r²SCAN gives Heusler AlRu2Ta a volume per atom of 14.5 Å^3/atom.
r2SCAN+rVV10 predicts that H3KO3Sn (R3) has a volume per atom of 17.3 Å^3/atom.
r²SCAN predicts that rock-salt tin monophosphide has a volume per atom of 21.4 Å^3/atom.
GGA-PBE predicts that L21 Rh2SnZr has a volume per atom of 17.4 Å^3/atom.
r2SCAN+U+rVV10 predicts that hexagonal strontium nickelate (P6_3/mmc) has a volume per atom of 11.7 Å^3/atom.
r2SCAN+rVV10 predicts that HgLiTe2Tl (I-4m2) has a volume per atom of 29.4 Å^3/atom.
r2SCAN+rVV10 predicts that F10H4K3Rh (P1) has a volume per atom of 13.2 Å^3/atom.
r²SCAN predicts that PRuW (Pnma) has a volume per atom of 13.4 Å^3/atom.
r²SCAN predicts that Sc4Pt3 (P4/mmm) has a volume per atom of 19.7 Å^3/atom.
r²SCAN gives PbPtRh3Sb3 (P3m1) a volume per atom of 19.9 Å^3/atom.
r2SCAN+rVV10 predicts that KBrCl2 (Pbca) has a volume per atom of 29.1 Å^3/atom.
r2SCAN+rVV10 gives Br2ClGeTl (Cm) a volume per atom of 32.3 Å^3/atom.
Measurements on AgCl (Fm-3m) find a volume of 21.33 Å³/atom (diffraction). r2SCAN+rVV10 gives AgCl (silver chloride) (P6_3/mmc) a volume per atom of 21.0 Å^3/atom.
r2SCAN+rVV10 predicts that AsKNa2 (Pmmn) has a volume per atom of 29.1 Å^3/atom.
In the lab, Cu3KS2 (C2/m) shows a volume of 18.23 Å³/atom (diffraction). r²SCAN predicts that Cu3KS2 (C2/m) has a volume per atom of 18.1 Å^3/atom.
r²SCAN gives C2CrSc (Pmmn) a volume per atom of 10.3 Å^3/atom.
r²SCAN gives BaGeN2 (I-42d) a volume per atom of 15.8 Å^3/atom.
r²SCAN predicts that La2Sb3Sr2 (I2_13) has a volume per atom of 34.4 Å^3/atom.
r²SCAN predicts that Cs3GaO6W (P2/m) has a volume per atom of 22.1 Å^3/atom.
In experiments on NaMgSb (P4/nmm), the volume is 27.57 Å³/atom (diffraction). r²SCAN predicts that NaMgSb (F-43m) has a volume per atom of 26.6 Å^3/atom.
r2SCAN+rVV10 predicts that La3MgSb5 (P6_3/mcm) has a volume per atom of 28.2 Å^3/atom.
As measured, SrPbF6 (P42/mmc) has a volume of 15.20 Å³/atom (diffraction). GGA-PBEsol gives SrPbF6 (R-3) a volume per atom of 13.6 Å^3/atom.
r2SCAN+D4 gives OSSb2Se (C2/m) a volume per atom of 23.1 Å^3/atom.
r2SCAN+rVV10 gives Bi2KPb (P4/mmm) a volume per atom of 31.5 Å^3/atom.
r²SCAN predicts that CaMgO6Te2 (R-3) has a volume per atom of 14.4 Å^3/atom.
r2SCAN+rVV10 gives KLi2LaSb2 (P-3m1) a volume per atom of 28.7 Å^3/atom.
r²SCAN predicts that AlMg2Ru (F-43m) has a volume per atom of 15.7 Å^3/atom.
r2SCAN+rVV10 predicts that Cu2Ge2Li5 (P-3m1) has a volume per atom of 13.3 Å^3/atom.
r²SCAN predicts that B6Be3Mn8 (Cmmm) has a volume per atom of 9.0 Å^3/atom.
In experiments on Na2CO3 (C2/m), the volume is 11.52 Å³/atom (diffraction). r²SCAN predicts that Na2CO3 (sodium carbonate) (Cc) has a volume per atom of 11.2 Å^3/atom.
GGA-PBEsol predicts that Ca2CuLiSb4 (P-4m2) has a volume per atom of 23.4 Å^3/atom.
Experiment gives Cd(OH)2 (Cm) a volume of 9.85 Å³/atom (diffraction). r2SCAN+D4 predicts that Cd(OH)2 (cadmium hydroxide) (Cmc2_1) has a volume per atom of 9.6 Å^3/atom.